Computed values

- Cd2AuAg (No. 225): r2SCAN+SOC formation enthalpy -0.16 eV per atom
- ordered Ga0.25Al0.75N (No. 12), under biaxial strain of -1.5% in the (001) plane: r2SCAN theoretical VBM–CBM gap 3.91 eV; vs experiment: Ga0.25Al0.75N (alloy, wurtzite, P63mc): band gap 5.25 eV (film, 300 K, deep-UV photoluminescence)